According to GGA-PBE, a two-dimensional structure of Sb₂S₃ (on the lattice of Sb2Se3) has a computed minimum direct band gap of 0.945 eV. According to PBE+D3(BJ), Ti₂SSeTe₂ (space group P3m1) has a density ρ of 5.709 g/cm^3, a mean nearest-neighbour distance of 2.584 Å, an a of 3.549 Å and a length of lattice vector c of 24.64 Å. At the MACE-MPA-0 (machine-learned potential) level, NbRh₂ (space group P6₄22) (at 4.5 GPa) shows a volume per atom of 15.3 Å3/atom. At the HSE06@PBE level, InBAlN₃ (space group P2₁) (-2.4% uniaxial strain along [010]) shows a computed bandgap of 3.49 eV. At the PET-OMat-S (machine-learned potential) level, SnSi₃Ge₄ (space group Amm2) (+1.2% shear strain between [100] and [001]) shows an E_strained − E_unstrained of 0.622 meV per atom and a shearing stress (τ) of 0.665 GPa. According to GGA-PBE, La2Mn13Fe4B2 (space group C2/m) has a largest on-site spin moment of 2.850 Bohr magnetons. At the DFT-LDA level, CoZn₄O₅ (space group P3m1) shows a computed bandgap of 0.00 eV. Experimentally, Zn0.8Co0.2O (alloy, wurtzite, P63mc) has a band gap of 3.17 eV (nanostructure, UV-Vis absorption). According to GGA-PBE, BaPbTi₂O₆ (space group Pmm2) (+0.8% biaxial strain in the (010) plane) (remark: doubtful: it relaxed to a cell whose proportions differ from the given one's by over 8%) has an effective mass of electrons of 0.87 m_e. At the revTPSS level, pyrite-type SiP2 (space group Pa-3) shows a mean density of states in a window of roughly ±0.4 eV centred on E_F of 0.124 states/eV per atom. At the WC level, RbAgO (space group I4/mmm) (-1.5% biaxial strain in the (100) plane) shows a volume per atom of 23.5 Å3/atom. Measurements on unstrained RbAgO (I4/mmm) find a volume of 23.74 Å³/atom (diffraction). According to HSE, a two-dimensional structure of ZrSSe (+0.5% biaxial strain in its plane) has a computed bandgap of 1.41 eV. According to PBE+U, KNiSiO₄ (space group P6₃) has an a of 5.240 Å and a length of lattice vector c of 9.047 Å. According to GGA-PBE, Y₃AlO₆ (space group Cm) (+2.4% biaxial strain in the (001) plane, other dimensions held) has an effective mass of electrons of 0.46 m_e. According to MS2, InAuSb₂ (space group P3m1) has a mean density of states in a window of roughly ±0.2 eV centred on E_F of 0.529 states/eV per atom and an average v_F of 6.575 10⁵ m/s. According to LAK, MnNiAgGa (space group P4mm) has a computed bandgap of 0.00 eV. At the GGA-PBEsol level, Ga₃AlP₃As (space group Cm) (+1.5% biaxial strain in the (010) plane) (remark: doubtful) shows an effective mass of electrons of 0.35 m_e.